Simulation summary

HfMoSn$_{2}$S$_{8}$ in #12, pressure: 2 GPa by GGA-PBEsol -> average volume per atom 21.2 Å3/atom
Cs$_{2}$KCu$_{3}$As$_{2}$ in #166 by r²SCAN -> calculated E$_{g}$ 1.64 eV
ordered CdBr$_{0.75}$Cl$_{1.25}$ in #6 by PET-OMAD-S+D3(BJ) (machine-learned potential) -> formation enthalpy -1.13 eV atom⁻¹
Ba2IrO4 in I4/mmm by DFT-LDA -> electronic DOS in a window of about ±0.2 eV centered on the Fermi energy 0.538 states/eV per atom
CdGe$_{2}$ in #166 by HSE -> average volume per atom 22.7 Å3/atom
Nb$_{8}$Ag in #139, (001) in-plane biaxial strain of -0.5% by r²SCAN+SOC -> electronic DOS in a window of about ±0.2 eV centered on the Fermi energy 0.927 states/eV per atom
SrPd$_{7}$ in #225 by HSE12 -> B$_{0}$ 123 GPa
Rh$_{2}$In$_{3}$ in #164, uniaxial strain ∥ [0001]: -0.8% by SCAN+rVV10 -> average volume per atom 18.7 Å3/atom
ordered ZnSe$_{0.75}$Te$_{0.25}$ in #160 by r²SCAN+SOC (remark: doubtful: it includes the strain energy of another functional's geometry) -> formation enthalpy -0.75 eV atom⁻¹
Li$_{2}$AuCl in #225 by PET-OMat-S (machine-learned potential) (remark: without LO-TO splitting) -> maximum zone-center phonon frequency (no LO-TO splitting) 212 1/cm
ordered Hf$_{0.75}$Zr$_{0.25}$O$_{2}$ in #10 by DFT-LDA -> directional harmonic mean hole mass ⟨1/m$_{h}$*⟩⁻¹ 1.892 m0
PdGaO$_{2}$ in #166 by HSE -> softest optical mode frequency at q = 0 (negative if unstable) 145.1 1/cm
ordered Pd$_{2}$Ge$_{0.5}$Si$_{0.5}$ in #99 by PET-OMat-S (machine-learned potential) -> B$_{0}$ 153 GPa
Sc2GeSnO6 in R3 by SevenNet-0 (machine-learned potential) -> average volume per atom 12.9 Å3/atom
InGeCrF$_{6}$ in #143, uniaxial strain ∥ [11$\bar{2}$0]: +0.75% by r²SCAN+rVV10 -> magnetic moment 0.33 μB per atom
Nb3Rh in Pm-3n, -0.5% uniaxial strain along [110] by GGA-PBEsol -> average volume per atom 16.6 Å3/atom [lab value: unstrained Nb3Rh (Pm-3n): volume 16.73 Å³/atom (diffraction)]
NbRh2Al3 in P4/mmm by GGA-PBEsol -> B$_{0}$ 186 GPa
Ag2BeSiO4 in I-4, No. 82 by MACE-MPA-0 (machine-learned potential) -> B$_{0}$ 117 GPa
In3Al2P4Sb in Imm2, on the lattice of In3Al2As4Sb by GGA-PBEsol (remark: without LO-TO splitting) -> maximum zone-center phonon frequency (no LO-TO splitting) 369 1/cm
CuAl in #221, (001) in-plane biaxial strain of +1.6% by HISS (remark: without LO-TO splitting) -> maximum zone-center phonon frequency (no LO-TO splitting) 250 1/cm
CaMg$_{3}$Au$_{4}$ in #123 by PET-MAD-S 1.6 (machine-learned potential) -> shear modulus (VRH average) 23.58 GPa, VRH Young's modulus 63.59 GPa, C$_{11}$ 109.5 GPa, C$_{12}$ 37.30 GPa, C$_{13}$ 60.18 GPa, C$_{33}$ 95.82 GPa
Ga$_{2}$AlPAs$_{2}$ in #156, (0001) in-plane biaxial strain of +1.5% by HSE -> calculated minimum direct band gap 1.827 eV
Au$_{3}$Ge in #221 by HSE -> formation enthalpy 0.14 eV atom⁻¹
Pb$_{3}$ZnSe$_{3}$Te in #160 by GFN1-xTB (tight binding) -> average volume per atom 25.9 Å3/atom